Simulation summary

crystal; space group; case; theory; remark; result; observed
NiO2; R-3m; -; r2SCAN meta-GGA; -; magnetic moment per atom 0.00 μB/atom; -
monoclinic TiLi₂S₃; C2/c, monoclinic; -; HSE06 hybrid DFT; -; calculated smallest direct gap 2.04 eV; -
monoclinic AlGaLa₂O₆; P2₁/c, monoclinic; -; HSE06 hybrid DFT; -; calculated band gap 5.76 eV; -
rhombohedral AlSi₂As; R3m, rhombohedral; -; r2SCAN meta-GGA; -; magnetic moment per atom 0.00 μB/atom; -
monoclinic TlSb₂I₃; C2/m, monoclinic; -; r²SCAN+rVV10; -; ΔHf -0.35 eV per atom; -
CaCO3; C2; -; r2SCAN meta-GGA; -; r2SCAN electronic dielectric constant 2.61; CaCO3 (R-3c): electronic permittivity 2.63 (in the basal plane, infrared reflectance)
hexagonal SnNaP; P6₃mc, hexagonal; temperature: 300; r²SCAN+rVV10; -; lattice thermal conductivity κL in the c direction at 300 K from the phonon BTE with the r2SCAN functional 1.69 W/m-K; -
orthorhombic Ti₄LaCa₃N₈; Cmm2, orthorhombic; -; r2SCAN meta-GGA; -; ΔHf -1.65 eV per atom; -
orthorhombic Ga₂OSe₂; Cmc2₁, orthorhombic; -; r²SCAN+rVV10; -; "mass density 4.85 g/cc; formation energy with respect to competing phases 160 meV per atom; atomisation energy per atom 3.88 eV per atom"; -
trigonal MoTa₂CN₂; P3m1, trigonal; -; DFT (PBEsol); -; "mass density 13.11 g/cc; formation energy with respect to competing phases 62 meV per atom; DOS(EF) 0.18 per eV per atom"; -
rock-salt GeSe; Fm-3m; -; r²SCAN+rVV10; -; magnetic moment per atom 0.00 μB/atom; -
In3GeO6; R-3; -; r2SCAN meta-GGA; -; average volume per atom 12.6 A^3/atom; -
monoclinic MoRaO₄; P2₁/c, monoclinic; -; r²SCAN+U; -; calculated smallest direct gap 3.73 eV; -
ThCr2Si2-type Ni₂LaAs₂; -; -; r2SCAN meta-GGA; -; "mass density 7.78 g/cc; formation energy with respect to competing phases 41 meV per atom; atomisation energy per atom 4.69 eV per atom; DOS(EF) 0.50 per eV per atom"; -
tetragonal VRhO₄; I4₁md, tetragonal; -; r²SCAN+U; -; ΔHf -1.76 eV per atom; -
Al2S3; I41/amd; -; r2SCAN meta-GGA; -; r2SCAN electronic dielectric constant 5.51; -
trigonal Be₁₃MgTe₁₄; P3, trigonal; -; r2SCAN meta-GGA; -; "mass density 4.90 g/cc; formation energy with respect to competing phases 23 meV per atom; atomisation energy per atom 3.45 eV per atom"; -
tetragonal GaMgBaNaS₄; I-4, tetragonal; -; r2SCAN meta-GGA; -; average volume per atom 24.1 A^3/atom; -
triclinic Mo₂KO₄; P-1, triclinic; -; HSE06 hybrid DFT; -; ΔHf -1.88 eV per atom; -
monoclinic Ti₄Gd₃SbO₁₄; P2₁, monoclinic; -; r²SCAN+U; -; "mass density 6.27 g/cc; formation energy with respect to competing phases 26 meV per atom"; -
monoclinic NbBiO₄; C2/c, monoclinic; start: r²SCAN, carriers: holes; G0W0 from r²SCAN; -; "G0W0 hole effective mass along the lightest direction 0.53 mₑ; one-shot GW effective mass of holes in the heaviest direction 4.60 mₑ; assured hole density-of-states effective mass (G0W0) 1.63 mₑ; G0W0 Fermi surface complexity factor for holes 3.2; assured p-type complexity factor calculated with G0W0 3.0"; -
orthorhombic Mo₂C₈O₂NCl₂F₂; Amm2, orthorhombic; -; r2SCAN meta-GGA; -; "photon-energy span of the optically clear window above the lowest-lying plasmon mode 0.47 eV; width of the spectral range with hyperbolic behavior 2.16 eV; CIE 1976 a,b chroma 35; lightness in CIE L*a*b* colour space 62; a* value 4; CIE 1976 colour parameter b* 35"; -
Sc2NSe; P63/mmc; -; r2SCAN meta-GGA; -; average volume per atom 15.4 A^3/atom; -
cubic AlSb; -; -; HSEsol; without LO-TO splitting; highest phonon wavenumber at q = 0 (without LO–TO splitting) 323 cm⁻¹; highest zone-centre phonon 319 cm⁻¹ (infrared reststrahlen reflectivity)
monoclinic YScO₄; Cm, monoclinic; -; r2SCAN meta-GGA; -; ΔHf -3.15 eV per atom; -
orthorhombic SnS; Pnma, orthorhombic; -; r²SCAN+rVV10; -; average volume per atom 24.6 A^3/atom; volume 24.19 Å³/atom (diffraction)
Ag2InAlO4; P-3m1; -; HSE06 hybrid DFT; -; magnetic moment per atom 0.00 μB/atom; -
tetragonal Tc₄VSi₃; I4/mcm, tetragonal; spin-orbit: if heavy; r²SCAN with the coupling to phonons; -; r2SCAN electronic specific heat coefficient γ, including any spin-orbit correction 41.60 mJ/(mol K²); -
monoclinic BeZnSi₂N₄; P2₁, monoclinic; -; HSE06 hybrid DFT; -; average volume per atom 9.3 A^3/atom; -
MgAl2SiN4; Pmn21; (010) surface; r2SCAN meta-GGA; -; γ_surf 2.14 J/m²; -
Hf4Zr6Ir9AuGe2Sb8; Cm; (010) surface; r²SCAN+rVV10; -; γ_surf 1.91 J/m²; -
2H-MoTe₂; -; -; vdW-DF-cx; -; "calculated smallest direct gap 1.07 eV; calculated band gap with SOC 0.64 eV"; smallest direct gap 1.03 eV (room-temperature photoluminescence), band gap 1.0 eV (indirect, bulk)